Calculations on Pt3S4Se2 [P-3m1, #164] with rVV10 yield a density of 8.009 g/cm³, a mean distance to the nearest neighbour of 2.472 Å, a lattice constant a of 3.685 Å, a lattice constant c of 15.36 Å and a mean distance from the Pt site to its 6 nearest neighbours of 2.480 Å.
Calculations on K2AgInF6 [Fm-3m] with PBEsol yield a density of 3.989 g/cm³, a mean distance to the nearest neighbour of 2.314 Å, a lattice constant a of 8.840 Å and a mean distance from the K site to its 12 nearest neighbours of 3.128 Å.
Calculations on Li2AuIn [F-43m, #216] with PBEsol yield a density of 8.125 g/cm³, a mean distance to the nearest neighbour of 2.786 Å, a lattice constant a of 6.433 Å and a mean distance from the In site to its 8 nearest neighbours of 2.786 Å. When it is measured, a = 6.466 Å (diffraction).
Calculations on ordered AlSb0.75As0.25 [P-43m, #215] with PBE yield a density of 3.994 g/cm³, a mean distance to the nearest neighbour of 2.594 Å, a lattice constant a of 6.108 Å and a mean distance from the Sb site to its 4 nearest neighbours of 2.681 Å.
With r2SCAN, we obtain for ordered In0.5Al0.5Sb0.5As0.5 [Pmm2, #25] a density of 4.890 g/cm³, a mean distance to the nearest neighbour of 2.590 Å, a lattice constant a of 4.305 Å, a lattice constant b of 4.352 Å, a lattice constant c of 6.135 Å and a mean distance from the Sb site to its 4 nearest neighbours of 2.720 Å.
With PBEsol, we obtain for Mg2SnCdS4 [P4/mmm, #123] a density of 4.275 g/cm³, a mean distance to the nearest neighbour of 2.639 Å, a lattice constant a of 3.838 Å, a lattice constant c of 10.76 Å and a mean distance from the S site to its 6 nearest neighbours of 2.706 Å.
With PBE, we obtain for ordered InSb0.5As0.5 [I-42m, #121] a density of 5.377 g/cm³, a mean distance to the nearest neighbour of 2.736 Å, a lattice constant a of 6.417 Å and a lattice constant c of 25.58 Å.
With r2SCAN, we obtain for ordered Zr0.8Hf0.2N [R-3m, #166] a density of 8.520 g/cm³, a mean distance to the nearest neighbour of 2.273 Å, a lattice constant a of 3.232 Å, a lattice constant c of 39.64 Å and a mean distance from the Hf site to its 6 nearest neighbours of 2.246 Å.
With PBE+D3(BJ), we obtain for 1T-PtSSe a density of 9.203 g/cm³, a mean distance to the nearest neighbour of 2.452 Å, a lattice constant a of 3.678 Å, a lattice constant c of 4.714 Å and a mean distance from the Pt site to its 6 nearest neighbours of 2.463 Å.
With r2SCAN, we obtain for antimony sesquioxide [P4_2/mcm, #132] a density of 6.609 g/cm³, a mean distance to the nearest neighbour of 2.267 Å, a lattice constant a of 5.225 Å, a lattice constant c of 5.365 Å and a mean distance from the Sb site to its 6 nearest neighbours of 2.274 Å. Experimentally, Sb2O3 (phase not stated) has a density of 5.67 g/cm³ (powder, white pigment, printed as relative density).
With PBE, we obtain for ordered BaZr0.5Ti0.5O3 [P4/mmm, #123] (initial symmetry Pmm2) a density of 6.021 g/cm³, a mean distance to the nearest neighbour of 2.204 Å, a lattice constant a of 5.821 Å, a lattice constant c of 4.150 Å and a shortest distance from Ti to another atom of 1.998 Å.
Calculations on InLiO [Pma2, #28] with rev-vdW-DF2 yield a density of 4.815 g/cm³, a mean distance to the nearest neighbour of 1.972 Å, a lattice constant a of 6.252 Å, a lattice constant b of 3.125 Å, a lattice constant c of 9.725 Å and a mean distance from the Li site to its 2 nearest neighbours of 1.921 Å.
Calculations on BaMn2Sb2 [I4/mmm, #139] with PBEsol yield a density of 6.438 g/cm³, a mean distance to the nearest neighbour of 2.836 Å, a lattice constant a of 4.301 Å, a lattice constant c of 13.69 Å and a mean distance from the Sb site to its 4 nearest neighbours of 2.653 Å. When BaMn2Sb2 (I4/mmm) is measured, a = 4.397, c = 14.33 Å (tetragonal ThCr2Si2-type, single crystal, 300 K, single-crystal XRD).
With r2SCAN, we obtain for NaMgAlO3 [C2/c] a density of 2.989 g/cm³, a mean distance to the nearest neighbour of 1.878 Å, a lattice constant a of 5.507 Å, a lattice constant b of 9.622 Å, a lattice constant c of 5.541 Å and a β of the conventional cell of 112.2 °.
With r2SCAN, we obtain for Y2AlN3 [Immm, #71] a density of 5.362 g/cm³, a mean distance to the nearest neighbour of 2.231 Å, a lattice constant a of 3.249 Å, a lattice constant b of 4.815 Å, a lattice constant c of 9.771 Å and a mean distance from the Y site to its 6 nearest neighbours of 2.385 Å.
Calculations on Ta2NbP3 [P-6, #174] with PBEsol yield a density of 8.638 g/cm³, a mean distance to the nearest neighbour of 2.420 Å, a lattice constant a of 6.151 Å, a lattice constant c of 3.213 Å and a mean distance from the P site to its 5 nearest neighbours of 2.471 Å.
With PBEsol, we obtain for ThPt2Si2 [I4/mmm, #139] a density of 12.80 g/cm³, a mean distance to the nearest neighbour of 2.576 Å, a lattice constant a of 4.216 Å, a lattice constant c of 9.906 Å and a mean distance from the Pt site to its 4 nearest neighbours of 2.473 Å.
Calculations on Re3Cr3Pt2 [Amm2] with PBEsol yield a density of 16.92 g/cm³, a mean distance to the nearest neighbour of 2.534 Å, a lattice constant a of 4.256 Å, a lattice constant b of 5.435 Å, a lattice constant c of 9.376 Å and a mean distance from the Cr site to its 12 nearest neighbours of 2.661 Å.
Calculations on ordered HgS0.2Te0.8 [R3m, #160] with PBEsol yield a density of 7.841 g/cm³, a mean distance to the nearest neighbour of 2.738 Å, a lattice constant a of 4.526 Å, a lattice constant c of 55.35 Å and a mean distance from the Hg site to its 4 nearest neighbours of 2.773 Å.
With PBEsol, we obtain for face-centered cubic titanium a density of 4.789 g/cm³, a mean distance to the nearest neighbour of 2.863 Å, a lattice constant a of 4.049 Å and a shortest distance from Ti to another atom of 2.863 Å. As measured, Ti (fcc, Fm-3m) has a = 4.116 Å (film, nanostructure, nanocrystalline, ECR plasma sputtered on NaCl, X-ray and electron diffraction). As measured, Ti (hexagonal, P63/mmc) has a density of 4.54 g/cm³.
Calculations on PtSi2C2Sn [Imm2] with PBE yield a density of 7.586 g/cm³, a mean distance to the nearest neighbour of 2.009 Å, a lattice constant a of 3.069 Å, a lattice constant b of 3.230 Å, a lattice constant c of 17.40 Å and a mean distance from the Pt site to its 2 nearest neighbours of 2.381 Å.
Calculations on C [Fd-3m] (+1.2% biaxial strain in the (001) plane) with PBEsol yield a density of 3.490 g/cm³, a mean distance to the nearest neighbour of 1.548 Å, a shortest distance from C to its first shell of neighbours of 1.548 Å, a longest distance from C to its first shell of neighbours of 1.548 Å and a strain normal to the (001) plane of -0.314 %. In experiments on unstrained C (diamond, Fd-3m), the density is 3.51 g/cm³ (298 K, type I).
With PBEsol, we obtain for AgAuO [Cmme, #67] a density of 10.39 g/cm³, a mean distance to the nearest neighbour of 2.034 Å, a lattice constant a of 6.367 Å, a lattice constant b of 7.595 Å, a lattice constant c of 4.241 Å and a mean distance from the Au site to its 2 nearest neighbours of 1.999 Å.
Calculations on monogermane [Cmcm, #63] with PBEsol yield a density of 3.219 g/cm³, a mean distance to the nearest neighbour of 1.069 Å, a lattice constant a of 3.873 Å, a lattice constant b of 9.825 Å, a lattice constant c of 4.156 Å and a mean distance from the Ge site to its 3 nearest neighbours of 2.269 Å.